Formula, Symmetry, Case, Method, Remark, Result, expt.
dihafnium sulfide (Hf2S), "P63/mmc, hexagonal", "(10-10) face, 11.7 Å thick", revPBE, -, N(E) within ~0.2 eV of E_F 0.727 states/eV per atom, -
ordered In0.5Ga0.5Se0.5Te0.5, "R3m, rhombohedral", "sheet, 1 ML", PBE+D3(BJ), doubtful, E_vac − E_CBM 4.4 eV, -
L12 Pd3Au, "Pm-3m, cubic", -, DFT-r2SCAN, doubtful, N(E) within ~0.4 eV of E_F 1.084 states/eV per atom, -
MgO, Fm-3m, "(110) surface, 18.0 Å film", DFT-PBEsol, doubtful: it includes the strain energy of another functional's geometry, surface energy 2.3 J m-2, "MgO (Fm-3m): mean surface energy 1 J/m² (298 K, in vacuum or inert gas)"
CdSn5O6, "Pm, monoclinic", -, MACE-MPA-0 (machine-learned potential), doubtful: it includes the strain energy of another functional's geometry, E_f -1.3 eV/atom, -
Co2CuAuIn3Al3, Pm, -, DFT-PBE, -, N(E) within ~0.4 eV of E_F 0.385 states/eV per atom; energy relative to the composition-weighted average of Co2Au2In3Al3 and Co2Cu2In3Al3 in their Pm forms 22.25 meV per atom, -
HP3-silicon disulfide, -, "(110) face, 11.4 Å thick", MS2, -, theoretical bandgap energy 2.8 eV, -
rhombohedral Sb2Se3, R-3m, -, PBE+D4, -, cell volume per atom 26 Å3/atom, Sb2Se3 (Pnma): volume 26.92 Å³/atom (diffraction)
W3S3TeSe2, Cm, "sheet, 2 layers", r²SCAN+D3(BJ), -, theoretical bandgap energy 0.6 eV, -
2H-gallium antimonide, -, "(10-10) face, 15.2 Å thick", DFT-PBE, -, theoretical bandgap energy 0.4 eV, "GaSb (P63mc): band gap 0.84 eV (nanostructure, monochromated valence EELS onset)"
ordered W0.25Mo0.75Si2, "C2/m, monoclinic", "neutral silicon monovacancy (VSi) (site 2 of 4), calculated in a cell of 36 atoms", DFT-PBEsol, -, N(E) within ~0.4 eV of E_F 0.320 states/eV per atom, -
LaAsO3, "P21/m, monoclinic", -, DFT-PBE, -, cell volume per atom 15 Å3/atom, -
Sb2S3, R-3m, "sheet, 1 layer", PBE+D3(BJ), -, ⟨d_NN⟩ 2.702 angstrom; thickness between the outermost atoms 6.511 angstrom; lattice parameter along the a axis 3.864 angstrom, -
SrHfSi3O9, "P-6c2, hexagonal", -, LAK, -, hole eff. mass (directional harmonic avg.) 2.846 m_e, -
alpha-PtO2, P-3m1, "sheet, 5 layers", WC, -, E_vac − E_CBM 5.8 eV, -
Li8Na4Hg3Pb, "Pm-3m, cubic", -, DFT-r2SCAN, doubtful, energy relative to the composition-weighted average of Li2NaPb and Li2NaHg in their Fm-3m forms 8.651 meV per atom, -
MgSn3O4, -, sheet, DFT-r2SCAN, doubtful, E_vac − E_CBM 2.7 eV, -
TaWS4, P-6m2, "La substituting for Ta, 1 in 4", optB88-vdW, doubtful: it includes the strain energy of another functional's geometry, ΔE_sub 2.4 eV, -
CoTe2, Pnnm, "(010) surface, 9.3 Å film", DFT-r2SCAN, -, N(E) within ~0.2 eV of E_F 0.548 states/eV per atom, -
ilmenite-type magnesium metasilicate, -, "(0001) face, 9.1 Å thick", DFT-r2SCAN, -, E_vac − E_CBM 0.6 eV, -
TiSn2Se6, "P-3m1, trigonal", "arsenic-for-selenium substitution (AsSe) (site 3 of 3), site fraction 1/24", DFT-HSE06, -, theoretical widest gap in the density of states around E_F 0.310 eV; theoretical occupied-unoccupied gap 0.000 eV, -
zinc-blende hafnium carbide, -, "(110) face, 7.1 Å thick", HSE06@PBE, -, E_vac − E_CBM 2.7 eV, -
ZrSe2, -, sheet, DFT-PBE, -, ionization potential 5.5 eV, -
ordered GeSe0.75S0.25, -, sheet, DFT-PBEsol, -, ionization potential 4.4 eV, -